First-principles data

monoclinic GeIr2O5 (space group Cc) by r2SCAN meta-GGA => volume per atom 10.6 Å³/atom
rhombohedral Ga2Ti5N3 (space group R-3m) by r2SCAN meta-GGA => volume per atom 12.2 Å³/atom
ReO3-type scandium trifluoride by r2SCAN meta-GGA => volume per atom 16.4 Å³/atom; vs measured: volume = 16.15 Å³/atom (300 K, diffraction)
rhombohedral MgGe2Bi2 (space group R-3m) by r2SCAN+rVV10 => volume per atom 26.3 Å³/atom